Simulation summary

Cu4SnSiO8 in I-4 by LDA+U -> largest spin moment on one atom 0.714 μB
alpha-quartz silica, +1.2% uniaxial strain along [0001] by non-SCC DFTB (tight binding) -> volume 12.4 Å³/atom; vs experiment: unstrained SiO2 (P3221): volume = 12.56 Å³/atom (diffraction)